Simulation summary

[PBEsol] EuCrO3 (Pnma), (001) surface, 8.0 Å film (remark: not the ground state; doubtful: a label or description may not fit the structure that was computed): computed energy gap = 0.00 eV
[HSE06] MnIrSn (F-43m): average volume per atom = 19.7 Å^3/atom; vs expt.: volume 19.69 Å³/atom (diffraction)
[r²SCAN+SOC] BaAg₂Sb₂ (P4/nmm, No. 129), (110) slab, 4.8 Å thick film: work function Φ = 3.93 eV
[optPBE-vdW] CoTeBr (C2/m, No. 12), 2D slab, 3-layer stack: electron affinity (EA) = 4.66 eV
[PBEsol+D3(BJ)] As₂OSeS (C2/m, No. 12) (remark: doubtful: it includes the strain energy of another functional's geometry): E_form = -0.43 eV atom⁻¹
[rMS-RPBEl] Y₃TaPd₁₂ (P4/mmm, No. 123): D(E) averaged from about 0.4 eV below to about 0.4 eV above EF = 0.351 states/eV per atom
[HSE03] Zr3CrAl2C2 (P3m1), Fe substituting for Cr, 1 in 4: D(E) averaged from about 0.4 eV below to about 0.4 eV above EF = 0.317 states/eV per atom, spin polarization around the Fermi energy = 6.79 %, net magnetic moment of the simulation cell (spin only) = 10.05 μB, max. atomic spin moment ms = 3.301 μB
[HSE06] W₂RuNi₂Si₄ (P3m1, No. 156), (11-20) slab, 7.8 Å thick film: computed energy gap = 0.00 eV
[r2SCAN] Au₂In₆Sn (P-3m1, No. 164) (remark: doubtful): D(E) averaged from about 0.4 eV below to about 0.4 eV above EF = 0.301 states/eV per atom
[PET-MAD-S 1.6 (machine-learned potential)] CsLaSTe (R3m, No. 160), (11-20) slab, 8.9 Å thick film: surface energy γ = 0.48 J/m²
[PBEsol] IrGe₄ (P3₁21, No. 152), substitutional molybdenum impurity at the iridium site (Mo_Ir), substituted fraction x = 1/6: D(E) averaged from about 0.4 eV below to about 0.4 eV above EF = 0.344 states/eV per atom
[PBEsol] LaYCu₂ (Fm-3m, No. 225), (110) slab, 5.0 Å thick film: D(E) averaged from about 0.2 eV below to about 0.2 eV above EF = 1.349 states/eV per atom